Formula; Symmetry; Case; Theory; Remark; Result; measured
Al4TiO8; C2/m; -; HSE06 hybrid DFT; -; calculated band gap 4.17 eV; -
monoclinic Rb₄La₄Ta₇TcO₂₈; Cm; -; r2SCANh; -; calculated band gap 1.68 eV; -
BaCuScTe3; Cmcm; (130) surface, against: TiO2; band alignment (HSE06, as a correction to r2SCAN+rVV10); about 0.9 eV more on a face of like energy; "barrier for holes from rutile TiO2 by HSE06 -4.21 eV; limiting barrier from rutile TiO2 by HSE06 -4.21 eV"; -
hexagonal ErNiSn; P6₃mc; -; a learned potential, on a structure that the potential relaxed and DFT didn't; -; "volume by a learned potential, on a structure that it relaxed and DFT didn't 19.88 Å³ per atom; formation energy by a learned potential, on a structure that it relaxed and DFT didn't -0.723 eV per atom; energy above rivals by a learned potential, on a structure that it relaxed and DFT didn't 43 meV per atom"; ErNiSn (Pnma): volume 19.88 Å³/atom (diffraction)
monoclinic Ba₉La₂S₁₂; C2/m; -; r2SCAN+rVV10; -; bulk modulus 46 GPa; -
La2AlRuO6; P21/c; (010) surface; r2SCAN meta-GGA; -; surface energy 1.38 J/m2; -
rhombohedral LiMg₂AlTeSe₂S; R-3m; -; r2SCAN meta-GGA; -; volume 22.9 Å³/atom; -
orthorhombic WAlSi(113) slab; Fdd2; -; r2SCAN meta-GGA; -; surface energy 2.18 J/m2; -
orthorhombic Cu₄Te₅Br; Pmmn; -; a learned potential, on a structure that the potential relaxed and DFT didn't; -; "volume by a learned potential, on a structure that it relaxed and DFT didn't 24.61 Å³ per atom; formation energy by a learned potential, on a structure that it relaxed and DFT didn't -0.061 eV per atom; energy above rivals by a learned potential, on a structure that it relaxed and DFT didn't 110 meV per atom"; -
K3B9C19N4; P-6m2; -; r2SCAN meta-GGA; -; volume 13.9 Å³/atom; -
tetragonal Mo₂B; -; -; r2SCAN meta-GGA; -; "shear modulus 157 GPa; Young's modulus 402 GPa"; -
TaNiBe; Imma; -; a learned potential, on a structure that the potential relaxed and DFT didn't; -; "volume by a learned potential, on a structure that it relaxed and DFT didn't 11.97 Å³ per atom; formation energy by a learned potential, on a structure that it relaxed and DFT didn't -0.252 eV per atom; energy above rivals by a learned potential, on a structure that it relaxed and DFT didn't 91 meV per atom"; -
monoclinic CoAlO₃; P2₁/c; -; r2SCAN meta-GGA; -; calculated band gap 1.66 eV; -
tetragonal Ba₄Sr₃LaO₈; I4/mmm; -; r2SCAN+rVV10; -; calculated band gap 0.00 eV; -
tetragonal CdZn₃S₄; I-42m; phosphorus substitutional on sulfur (P_S); the study of a defect (r2SCAN, against HSE06's band edges, with one trapped carrier's self-interaction removed); -; defect's formation energy in mid-gap, under the growth that favours it 0.91 eV; -
reidite-type HfSiO₄; -; element: O; r2SCAN, with a core hole; -; "mean O 1s binding energy with a core hole 528.76 eV; range of the O 1s binding energies over the sites 0.00 eV"; -
orthorhombic Ca₂Si₅N₈; Pmn2₁; -; HSE06 hybrid DFT; -; volume 11.8 Å³/atom; -
orthorhombic Sr₂₃HgZr₄O₃₂; Cmmm; spin-restricted; PBE0; -; density 4.97 g/cm³; -
rhombohedral BeSnF₄; R3; -; r2SCAN+rVV10; -; calculated band gap 4.84 eV; -
Ti6Mo9CuZnGe4C12; P3; -; r2SCAN meta-GGA; -; energy of formation -0.45 eV/atom; -
NdZnAsO; R-3m; -; the study of doping limits (r2SCAN, against HSE06's band edges); -; "p-type doping limit above the valence-band top -0.99 eV; n-type doping limit below the conduction-band bottom 0.59 eV"; -
monoclinic Sn₃Ta₇O₂₀; C2/c; -; r2SCAN meta-GGA; -; "density 8.34 g/cm³; energy above competing phases 37 meV/atom; cohesive energy 6.82 eV/atom; states at Fermi level 0.17 per eV per atom"; -
cubic K₁₇Na₁₂; I-43m; -; r2SCAN meta-GGA; -; calculated band gap 0.00 eV; -
Ta4NbC5; P-3m1; -; r2SCAN meta-GGA; -; volume 11.1 Å³/atom; -